Computed values

At the HISS level, monoclinic SrZnSO5 [C2/c] shows a volume of 10.8 A^3/atom. At the MS2 level, tetragonal Nb2IrCu [P4/mmm] shows a volume of 15.2 A^3/atom. According to N12, trigonal In2AlP2As [P3m1] ((0001) biaxial strain, ε = -0.5%) has a volume of 23.9 A^3/atom. According to DFT (PBEsol), CsK2RhCl6 [R-3] (at 6 GPa) has a volume of 23.4 A^3/atom. According to DFT (PBEsol), rhombohedral ordered Hg0.75Zn0.25S0.25Te0.75 [R3m] ((11-20) biaxial strain, ε = +2.4%) has a volume of 31.0 A^3/atom. According to MS0, rhombohedral H4PbNCl3 [R3] (at p = 4 GPa) has a volume of 17.4 A^3/atom. At the r2SCAN meta-GGA level, MgGeN2 [I-42d] (at 3 GPa) shows a volume of 11.5 A^3/atom. According to AM05, orthorhombic In2GaBAs4 [Pmm2] has a volume of 23.2 A^3/atom. According to DFT-LDA, trigonal Sn2GeC5 [P3m1] has a volume of 12.2 A^3/atom. According to rVV10, triclinic C2F6O3 [P-1] (at p = 6 GPa) has a volume of 9.7 A^3/atom. Experiment gives C2F6O3 (P-1) at ambient pressure a volume of 12.73 Å³/atom (diffraction). At the r2SCAN+D4 level, CsCuSe [Cmcm] shows a volume of 36.1 A^3/atom. At the r2SCAN meta-GGA level, cubic IrCoZnGa [F-43m] shows a volume of 12.7 A^3/atom.